DFT results

## TiSi₃O₈ in C2/m, No. 12
GGA-PBEsol results
computed maximum gap around the Fermi energy: 1.704 eV
computed electronic gap between occupied and empty levels: 1.704 eV

## TiSiO4 in C2/m
GGA-PBE results
computed maximum gap around the Fermi energy: 2.519 eV
computed electronic gap between occupied and empty levels: 2.519 eV

## GaAlO₃ (gallium aluminum oxide) in R-3, No. 148
HSE results
computed maximum gap around the Fermi energy: 5.585 eV
computed electronic gap between occupied and empty levels: 5.585 eV
measured: GaAlO3 (alloy, R-3c): band gap = 6.45 eV (film, XPS energy-loss onset)

## Mo2SeTe3 in P3m1
r²SCAN results
computed maximum gap around the Fermi energy: 0.616 eV
computed electronic gap between occupied and empty levels: 0.616 eV

## 21R-carborundum, B_Si center (site 3 of 7), 4.76% B
GGA-PBEsol results
computed maximum gap around the Fermi energy: 1.333 eV
computed electronic gap between occupied and empty levels: 0.000 eV
measured: undoped SiC (21R, R3m): band gap = 2.86 eV (4.2 K, indirect, exciton gap (exciton binding energy not added))

## ordered W₀.₅Mo₀.₅SSe in P3m1, No. 156, W_Mo× center (next to 6 Se), 36-atom cell
GGA-PBE results
computed maximum gap around the Fermi energy: 0.759 eV
computed electronic gap between occupied and empty levels: 0.759 eV
measured: W0.5Mo0.5SSe (alloy, P63/mmc): optical gap = 1.74 eV (nanostructure, UV-Vis absorbance)

## In3P2As in P3m1
SCAN results
computed maximum gap around the Fermi energy: 0.327 eV
computed electronic gap between occupied and empty levels: 0.327 eV

## ordered K₀.₄Na₀.₆Br in I4/mmm, No. 139
r2SCAN+D4 results
computed maximum gap around the Fermi energy: 4.804 eV
computed electronic gap between occupied and empty levels: 4.804 eV

## ordered Ge₀.₇Si₀.₃ in Cm, No. 8
GGA-PBEsol results
computed maximum gap around the Fermi energy: 0.285 eV
computed electronic gap between occupied and empty levels: 0.285 eV

## ordered YSc₀.₅In₀.₅N₂ in C2/m, No. 12, Cuᵢ× center, 32-atom cell
GGA-PBEsol results
computed maximum gap around the Fermi energy: 0.874 eV
computed electronic gap between occupied and empty levels: 0.000 eV

## RbLuSe₂ (rubidium lutetium selenide) in R-3m, No. 166, Ba_Rb center, 1 in 7
HSEsol results
computed maximum gap around the Fermi energy: 2.294 eV
computed electronic gap between occupied and empty levels: 0.000 eV
maximum local spin moment: 0.100 Bohr magnetons

## InYAl₂N₄ (indium yttrium aluminum nitride) in P3m1, No. 156
B3LYP results
computed maximum gap around the Fermi energy: 3.023 eV
computed electronic gap between occupied and empty levels: 3.023 eV